DFT results

r²SCAN run on Pb2Sc2O5 (No. 55) finished: formation energy = -2.55 eV per atom
r²SCAN run on BaScO2(OH) (No. 26) finished: formation energy = -2.85 eV per atom
r²SCAN run on Na2CrO4 (No. 148) finished: formation energy = -2.04 eV per atom; vs experiment: Na2CrO4 (Cmcm): formation enthalpy -1342 kJ/mol, or -1.987 eV/atom (298 K, Barin's thermochemical tables)
r2SCAN+rVV10 run on SrRhIO6 (No. 149) finished: formation energy = -1.35 eV per atom
r2SCAN+rVV10 run on ZnInGaO4 (No. 160) finished: formation energy = -1.93 eV per atom
r²SCAN run on KCO2(NO3) (No. 1) finished: formation energy = -1.15 eV per atom
r²SCAN run on YThZr (No. 107) finished: formation energy = 0.12 eV per atom
r2SCAN+rVV10 run on Ni2TaTe2 (No. 12), NSP calculation finished: formation energy = -0.26 eV per atom
r²SCAN run on ThAsF (No. 129) finished: formation energy = -2.65 eV per atom
r²SCAN run on SrRhBi3 (I4mm) finished: formation energy = -0.39 eV per atom
PBE run on Zr2SiAs3 (No. 115) finished: formation energy = -0.82 eV per atom
r2SCAN+rVV10 run on Ca(ClO2)2 (No. 12) finished: formation energy = -0.95 eV per atom; vs experiment: Ca(ClO2)2 (phase not stated): formation enthalpy -162.1 kcal/mol (298 K)
r²SCAN run on BaVO2(PO4) (No. 5) finished: formation energy = -2.78 eV per atom
r2SCAN+rVV10 run on K3BH4 (No. 156) finished: formation energy = -0.31 eV per atom
r2SCAN+rVV10 run on Mg3PbSe (No. 115) finished: formation energy = -0.45 eV per atom
r2SCAN+rVV10 run on Cr2SeSCl2 (No. 25) finished: formation energy = -1.22 eV per atom
r²SCAN run on MgPdAl2 (No. 63) finished: formation energy = -0.54 eV per atom
PBEsol run on PdSi2As2 (No. 14) finished: formation energy = -0.15 eV per atom
r²SCAN run on BaZn7S8 (No. 115) finished: formation energy = -1.14 eV per atom
vdW-DF-cx run on BiBrF2 (No. 59) finished: formation energy = -1.84 eV per atom
r2SCAN+rVV10 run on In(NO3)2F (C2/m) finished: formation energy = -0.83 eV per atom
r2SCAN+rVV10 run on LiAgBr2 (No. 141) finished: formation energy = -1.07 eV per atom
r²SCAN run on BaIn6 (No. 65) finished: formation energy = -0.31 eV per atom
r²SCAN run on ordered Li3Ge0.5Si0.5 (No. 74) finished: formation energy = -0.27 eV per atom
r²SCAN run on K4ZnO2(O2) (No. 12) finished: formation energy = -1.30 eV per atom
r2SCAN+rVV10 run on Ba3GeSi2O9 (C2/c) finished: formation energy = -3.03 eV per atom
r²SCAN run on Dy2O2Te (Pnma), no spin finished: formation energy = -3.31 eV per atom
PBE run on PdAlO2 (No. 166) finished: formation energy = -1.98 eV per atom
optB86b-vdW run on beta-SrCN2 (No. 166) finished: formation energy = -0.95 eV per atom; vs experiment: SrCN2 (phase not stated): formation enthalpy -72.5 kcal/mol (298 K)
r2SCAN+rVV10 run on ordered Hf0.75Zr2.25O (No. 155) finished: formation energy = -1.54 eV per atom
r²SCAN run on ThMn2Ga3 (P6/mmm) finished: formation energy = -0.41 eV per atom
r2SCAN+rVV10 run on Hg2SO4 (No. 1) finished: formation energy = -1.04 eV per atom; vs experiment: Hg2SO4 (monoclinic, P2/c): formation enthalpy -743.1 kJ/mol (298 K)